DFT results

Q: What does DFT-HSE06 give for InSn2Bi (Pmmn)?
A: The calculated energy band gap is 0.00 eV.

Q: What does DFT-r2SCAN give for N5 Nb4 (No. 87)?
A: The Wulff-averaged surface energy is 1.41 J/m^2, the area fraction of the dominant facet family in the Wulff shape is 61 %, the particle flatness (Wulff model) is 1.04, the elongation of the equilibrium crystal habit is 1, the sphericity Ψ of the equilibrium particle shape is 0.83 and the formation energy of a 5 nm nanoparticle is -1.089 eV/atom.

Q: What does DFT-HSE06 give for In3 P1 S3 (No. 31)?
A: The calculated minimum direct band gap is 1.78 eV.

Q: What does DFT-r2SCAN give for the (100) surface of YRh3O6 (P212121)?
A: The ionization potential (IP) is 3.50 eV.

Task: estimate the r²SCAN+rVV10 result for S1 Si1 Ti1 (No. 129).
Answer: bulk modulus B 142 GPa

Task: estimate the DFT-r2SCAN result for Fe2 Ir3 (No. 166).
Answer: formation energy from the elements -0.08 eV/atom

Task: estimate the DFT-HSE06 result for Ga4 O24 Pb1 Sc11 (No. 1).
Answer: net magnetization 0.00 μB/atom

Task: estimate the r²SCAN+rVV10 result for O7 Si2 Y2 (No. 15).
Answer: atomic volume 12.2 A^3/atom
Measurements on O7 Si2 Y2 (C2/m) find a volume of 12.92 Å³/atom (280 K, diffraction).

Task: estimate the DFT-r2SCAN result for Ba1 H4 Sr1 (No. 123).
Answer: formation energy from the elements -0.60 eV/atom

Q: What does the study of a defect (r²SCAN, against HSE06's band edges, with one trapped carrier's self-interaction removed) give for a Li substitutional on Zn (Li_{Zn}) in Mg2 O16 Pb1 Sn1 Te1 Zn7 (No. 20)?
A: The ΔHf of the defect at EF = E_VBM + Eg/2 in its most favorable growth limit is 0.63 eV.

Task: estimate the DFT-r2SCAN result for the (211) surface of ZrNi4Zn (F-43m) (no spin).
Answer: surface energy γ 2.27 J/m^2

Task: estimate the DFT-HSE06 result for Cu31 Dy1 O48 (No. 146) (remark: 4f levels left out).
Answer: calculated energy band gap 2.06 eV

Q: What does DFT-r2SCAN give for S10 Sr1 Y11 Zn2 (No. 129)?
A: The bulk modulus B is 84 GPa.

Q: What does r²SCAN+rVV10 give for Hf1 Sb2 (No. 63)?
A: The bulk modulus B is 71 GPa.

Q: What does DFT-r2SCAN give for Ca3 O5 Si1 (No. 140)?
A: The net magnetization is 0.00 μB/atom.

Q: What does DFT-r2SCAN give for Al1 Ga1 Mo1 (No. 63)?
A: The atomic volume is 15.0 A^3/atom.